compound, space group, system, experiment, method, remark, result
Ag1 Al4 Ga1 S8, "F4̄3m, cubic", temperature: 300, -, r²SCAN, -, c-axis κ_lat at 300 K from first-principles Boltzmann transport (r²SCAN) 3.04 W/m·K
Ca1 Cr1 La1 Mo1 O6, "Pc, monoclinic", -, -, r2SCAN+U, -, E_f -2.90 eV/atom
MgHgO2, R-3m, -, -, r²SCAN, -, shear modulus of elasticity 29 GPa; modulus of elasticity in tension 81 GPa
N3 Y2 Zr2, "R3̄m, rhombohedral", -, -, GGA-PBEsol, -, crystallographic density Dx 6.36 g/cm3; energy above the lowest-energy combination of other phases 58 meV per atom; density of states at the Fermi level 0.59 per eV per atom
Bi1 O4 Te1, "Cc, monoclinic", -, -, an optimally tuned hybrid with spin-orbit coupling, -, calculated Eg 3.97 eV
Al11 Se16, "P4̄m2, tetragonal", -, -, r²SCAN, -, E_f -0.93 eV/atom
Ta4Nb2C5, C2/m, -, -, r²SCAN, -, "Drude plasma frequency calculated with r2SCAN 3.84 eV; 300 K resistivity of 8-nm-wide square nanowires calculated with the r²SCAN functional 45.3 micro-ohm cm; ρph(77 K) from Ziman's formula with r2SCAN 3.92 micro-ohm cm; electron transport lifetime τtr at 300 K (Drude model, r2SCAN) 9.7 fs; phonon-limited TCR at 300 K 0.434 % per K; maximum-to-minimum directional resistivity ratio from the r²SCAN functional 1.50"
Fe6 O15 Ti4, "P1̄, triclinic", -, -, r2SCAN+U, the magnetic order is undecided, maximum local moment m_max 3.92 Bohr magnetons; magnetization 0.71 T; energy gain of the FM state over the most stable alternative spin configuration -50 meV per magnetic atom
Ba1 O7 Sr2 Ti2, "I4/mmm, tetragonal", -, -, DD-r2SCANH with spin-orbit coupling, -, calculated Eg 3.95 eV
Cu1 Nb2, "P4/nmm, tetragonal", -, -, r²SCAN, -, E_f 0.05 eV/atom
Ag2 Li2 Sr1(111), "P4/mmm, tetragonal", -, -, r²SCAN, -, γ_surf 0.55 J/m²
Al3 Ga1 N4, "Pm, monoclinic", -, -, HSE, -, "κ_lat (a axis, 300 K, HSE06 BTE) 121.98 W/m·K; HSE06 phonon thermal conductivity in the b direction at 300 K from Boltzmann transport theory 175.93 W/m·K; c-axis κl at T = 300 K obtained by solving the BTE at the HSE06 level 130.21 W/m·K; HSE06 BTE mean free path Λ50 at 50% thermal conductivity accumulation at 300 K 511.0 nm; isotropic average of κl at 300 K in the absence of isotopic disorder (HSE06 Boltzmann transport calculation) 148.23 W/m·K; 4-phonon scattering normalised by total scattering for heat-transporting modes at 300 K (phonon Boltzmann equation, HSE06 hybrid DFT) 1.8 %"
Cd1 Sb4 Te7, "P3̄m1, trigonal", -, -, r2SCAN+D4, -, shear modulus of elasticity 17 GPa; modulus of elasticity in tension 43 GPa
Ge1 O6 Te2, "P2₁/c, monoclinic", -, -, HSE, -, "calculated smallest direct band-gap energy Eg,dir 5.54 eV; calculated band gap with SOC 5.41 eV; crystallographic density Dx 5.06 g/cm3; energy above the lowest-energy combination of other phases -17 meV per atom"
SrTi2O5, Pnma, -, SrTi2O5 (Cmm2): volume 24.65 Å³/atom (diffraction), r2SCANh, -, atomic volume 12.9 Å³/atom
Ge1 S3 Sc4, "I4/mmm, tetragonal", -, -, anisotropic Eliashberg theory in r2SCAN, -, "anisotropic Eliashberg Tc (r2SCAN, with any spin-orbit correction) 0.2 K"
C3 Mo2 Zr2, "C2/m, monoclinic", spin-orbit: if heavy, -, r2SCAN with the coupling to phonons, -, "γ (r2SCAN, with SOC correction if any) 10.26 mJ/(mol K²)"
Hf2 Pd1 Sb3(113), "P4̄m2, tetragonal", -, -, GGA-PBEsol, -, WF 4.41 eV
C4 Na2 O8 Sn1, "C2/c, monoclinic", -, -, r²SCAN, -, "lattice thermal conductivity along the a axis at 300 K from the Boltzmann transport equation with r2SCAN 1.00 W/m·K; κph(300 K) parallel to b from the Peierls–Boltzmann equation at the r²SCAN level 0.76 W/m·K; c-axis κ_lat at 300 K from first-principles Boltzmann transport (r²SCAN) 0.95 W/m·K; cutoff MFP giving half of the total lattice thermal conductivity at 300 K by the BTE with the r2SCAN meta-GGA 7.6 nm; κL (avg., isotopically pure, 300 K, r2SCAN-BTE) 0.88 W/m·K; four-phonon (4ph) share of scattering among the phonons responsible for heat transport at 300 K from the Peierls–Boltzmann equation in r2SCAN 23.1 %"
Be1 Cd3 S4, "Pmn2₁, orthorhombic", "temperature: 900, bands: hse06, carriers: holes, doping: 19", -, "derived from AMSET without the carriers' screening of phonons (r2SCAN's bands fitted to HSE06's, with spin-orbit coupling), and from the phonons' Boltzmann equation (r2SCAN+rVV10)", -, maximum p-type thermoelectric figure of merit at 900 K (κL scaled from 300 K) 0.376
Ag1 Ga1 S4 Zn2, "I4̄2m, tetragonal", -, -, "strained cells' levels (r2SCAN, without spin-orbit coupling)", -, DP constant for holes 1.8 eV
AcPt2In4, Pnma, -, -, GGA-PBEsol, -, smallest principal plasma frequency 2.50 eV; largest principal value of the plasma frequency tensor 5.49 eV; plasma frequency along the a axis 2.50 eV; Drude plasma frequency for E ∥ b 5.49 eV; intraband plasma frequency for c-axis polarisation 3.23 eV; root mean square Fermi velocity 6.08 10⁵ m/s
C4 N4 Te1, "P2₁2₁2₁, orthorhombic", -, -, HSE06 with spin-orbit coupling, -, offset of the lowest direct bandgap above the fundamental bandgap (HSE06 hybrid functional with spin–orbit interaction) 0.00 eV; HSE06 band gap reduction due to spin-orbit coupling -0.01 eV
Ca2 O32 Ta15, "R3̄, rhombohedral", -, -, r²SCAN, -, net spin moment 0.00 μB/atom